Computed values

At the HSE level, the (10-10) surface of Fe2CoNi3 (P-3m1) (6.4 Å film) shows a theoretical band gap of 0.00 eV. At the GGA-PBEsol level, Pb2Si3Ge5 (Imm2) shows a theoretical band gap of 0.00 eV. At the r2SCAN+D4+SOC level, BaSI (C2/m) shows a theoretical band gap of 1.81 eV. At the HISS level, CsIBrF (I4/mmm, #139) shows a theoretical band gap of 3.38 eV. At the GGA-PBEsol level, La4PdNi (P4/mcc) shows a theoretical band gap of 0.00 eV. According to GGA-PBEsol, a (0001)-cut slab of Sc6Sn2O (thickness t ≈ 10 Å (ordered-cell indices), Y substitution at the outermost Sc sites) has a theoretical band gap of 0.00 eV. According to HSE, Hf2Ir6B (Fm-3m) has a theoretical band gap of 0.00 eV. According to HSE, the (100) surface of Rh2Pd (I4/mmm, #139) (5.4 Å thick layer) has a theoretical band gap of 0.00 eV. At the GGA-PBEsol level, the (100) surface of TiPd2Sn (I4/mmm, #139) (8.5 Å thick layer) shows a theoretical band gap of 0.00 eV. At the GGA-PBEsol level, Pd3AgAu4In4 (P3m1, #156) shows a theoretical band gap of 0.00 eV. According to HSE12s, the (110) surface of Rh2ZnGe (Fm-3m, #225) (10.6 Å thick layer) has a theoretical band gap of 0.00 eV. At the r²SCAN level, the (100) surface of SrAg2GaSi (I4mm, #107) (6.7 Å thick layer) shows a theoretical band gap of 0.00 eV. When bulk YBO2Se (Cmc21) is measured, the band gap is 3.45 eV (optical). According to HSE, the (100) surface of YBO2Se (Cmc21) (8.4 Å film) has a theoretical band gap of 3.56 eV. According to DD-r2SCANH, Ba2Sr2Se3Te (Pmmm) has a theoretical band gap of 3.16 eV. According to HSE, Li4BaBi2 (R-3m) has a theoretical band gap of 0.86 eV. At the HSEsol level, V2RhGa (I4/mmm) shows a theoretical band gap of 0.00 eV.